Compound  Symmetry  System  Method  Remark  Result  experiment
RuNi6Cu  P4/mmm  -  PBEsol  -  average volume per atom 10.8 A^3/atom  -
Ti4FeCo3  I4/mmm  I4/mmm order with 50% unlike pairs  PET-OMat-S (machine-learned potential)  -  shear modulus (VRH average) 63.89 GPa; modulus of elasticity (Hill average) 168.8 GPa; highest phonon frequency at q = 0 for the cell used in the calculation 326.5 cm⁻¹; relative energy vs. P4/mmm ordering 2.781 meV atom⁻¹; VRH Poisson's ratio 0.321; polycrystalline P-wave velocity 6.019 km s⁻¹  -
W5Te8  C2/m  -  r2SCAN  -  ΔE_f 0.11 eV per atom  -
MoMnNi2  I4/mmm  -  r2SCAN  doubtful  average volume per atom 12.2 A^3/atom  -
Ag3HfBr7  Cm  -  SCAN+rVV10  -  reciprocal of the direction-averaged inverse hole effective mass 1.600 m0  -
GdBi2O4Cl  P4/mmm  -  PBE0  -  calculated E_g 3.04 eV  band gap = 2.34 eV (powder, diffuse reflectance)
MnFe3Co3Pt  P4mm  -1% (001) biaxial strain  PBEsol+DMFT  not the ground state  largest persistent d-electron local moment in the paramagnet 3.185 μB; largest equal-time local magnetic moment of any d shell 3.442 μB  -
Ce2AgAuSi2  P3m1  -  MACE-MPA-0 (machine-learned potential)  -  lowest q = 0 optical phonon frequency ν_opt (minus sign if imaginary) 24.61 cm⁻¹  -